Calculated properties

With DFT-PBEsol, we obtain for In2O3 (diindium trioxide) [#159] a minimum optical phonon frequency ω_min at the Γ point (imaginary modes negative) of -52.59 1/cm.
Calculations on InGeSb2 [R-3m] (on the lattice of InSnSb2) with PBEsol+SOC yield a calculated band gap of 0.0 eV.
Calculations on TaSc2Ru3 [#123] with DFT-r2SCAN yield an atomic volume of 16 Å3/atom.
Calculations on Ga4AlP2As3 [#160] with DFT-HSE06 yield a calculated lowest direct band-gap energy E_dir of 1.902 eV.
With DFT-PBEsol, we obtain for BaIn2 [#74] ((001)-plane biaxial strain: +1.5%) a density of states N(E) averaged over approximately E_F ± 0.2 eV of 0.217 states/eV per atom, a strain-induced change in total energy of 2.725 meV/atom and an average in-plane normal stress (+ tensile, − compressive) of 0.898 GPa.
Calculations on C54 titanium disilicide [#70] with MACE-MPA-0 (machine-learned potential) yield an atomic volume of 14 Å3/atom. In the lab, it shows a volume of 14.14 Å³/atom (diffraction).
With DFT-PBEsol, we obtain for YAg2Ga2 [#139] a formation energy per atom of -0.4 eV per atom.
Calculations on Au2Cu2SnSb [#107] ((001)-plane biaxial strain: +1%) with r2SCAN-L yield a density of states N(E) averaged over approximately E_F ± 0.2 eV of 0.295 states/eV per atom.
Calculations on AuAlS2 [#13] with DFT-HSE06 yield an atomic volume of 19 Å3/atom.
With DFT-HSE06, we obtain for MgZnTe2 [#26] a calculated band gap of 2.5 eV.
Calculations on Mn3Co [#221] with r2SCAN+rVV10 (remark: doubtful) yield a density of states N(E) averaged over approximately E_F ± 0.2 eV of 1.276 states/eV per atom and a Fermi-surface average of v_F of 3.057 10⁵ m/s.
Calculations on Ag2ZnGeSe4 [I-42m] with HSE12s yield a calculated band gap of 1.0 eV.
With DFT-PBEsol, we obtain for RaHfO3 [Pm-3m] (remark: without LO-TO splitting) a highest phonon wavenumber at q = 0 (without LO–TO splitting) of 480 1/cm.
Calculations on SrFe2O6 [#162] with DFT-PBEsol (remark: not the ground state) yield an incompressibility of 114 GPa.
Calculations on K3NaW2O8 [P-3m1] with evGW0@r2SCAN yield a calculated band gap of 7.4 eV.
Calculations on SiBiSe3 [#162] with r2SCAN+D3(BJ) yield an electron band mass of 0.36 m_0.
With DFT-PBEsol, we obtain for Al3GaS4Se2 [#8] an atomic volume of 24 Å3/atom.
With DFT-r2SCAN, we obtain for Al4P2AsSb [#121] an electron band mass of 0.28 m_0.
Calculations on Mn2CoIn [F-43m] (-1.5% biaxial strain in the (111) plane, other dimensions held) with r2SCAN+rVV10 (remark: not the ground state) yield a density of states N(E) averaged over approximately E_F ± 0.2 eV of 0.568 states/eV per atom, a Fermi-surface average of v_F of 3.768 10⁵ m/s, a spin polarisation near the Fermi level of -28.04 %, a maximum spin magnetic moment on a single atom of 3.722 μ_B, a strain-induced change in total energy of 4.977 meV/atom and an average in-plane normal stress (+ tensile, − compressive) of -4.536 GPa.
Calculations on NbNi4Ga [#12] ((010)-plane biaxial strain: +2%) with r2SCAN-L yield a density of states N(E) averaged over approximately E_F ± 0.2 eV of 0.763 states/eV per atom.
With DFT (LDA), we obtain for Mg6SO3Se2 [P1] an atomic volume of 17 Å3/atom.
Calculations on In2AlNP2 [#119] with HISS yield a calculated band gap of 1.2 eV.
Calculations on MnMo4 [R-3m] with PET-OMat-S (machine-learned potential) (remark: not the ground state; without LO-TO splitting) yield a highest phonon wavenumber at q = 0 (without LO–TO splitting) of 228 1/cm.
With DFT-r2SCAN, we obtain for Mg3Y6Cu2Ni [Cmmm] (-0.5% biaxial strain in the (010) plane) (remark: without LO-TO splitting) a highest phonon wavenumber at q = 0 (without LO–TO splitting) of 225 1/cm.
Calculations on tetradymite-type Sb2SeTe2 with DFT (LDA) yield an atomic volume of 29 Å3/atom. Measurements on it find a volume of 30.32 Å³/atom (302 K, diffraction).
Calculations on L21 TiCu2Al (+1.6% biaxial strain parallel to (001), zero out-of-plane strain) with EAM (force field) (remark: without LO-TO splitting) yield a highest phonon wavenumber at q = 0 (without LO–TO splitting) of 233 1/cm.
Calculations on TaRu5 [#189] with AM05 yield a calculated band gap of 0.0 eV.
Calculations on SnPbGe7Si [#8] with BLYP yield an atomic volume of 29 Å3/atom.
With PET-OMAD-S (machine-learned potential), we obtain for hexagonal cadmium monosulfide (+3% strain along [0001], no Poisson relaxation) a strain-induced change in total energy of 6.335 meV/atom and a uniaxial stress (tension positive) of 2.728 GPa.
With DFT-r2SCAN, we obtain for CrAu5 [#65] ((001)-plane biaxial strain: -0.75%) a total magnetic moment per atom of 0.0 μB per atom.
Calculations on SnGe3S2Se2 [#160] with DFT (LDA) yield an elastic constant C44 of 46.05 GPa, a ν_H of 0.236, an aggregate compressional wave velocity V_P of 4.236 km s⁻¹, a transverse sound velocity v_t of the polycrystalline aggregate of 2.490 km s⁻¹ and a Debye characteristic temperature from elastic data of 296.7 K.
With DFT-HSE06, we obtain for Sr3Al2As3P [#5] (uniaxial strain ∥ [100]: -1.2%) an atomic volume of 26 Å3/atom.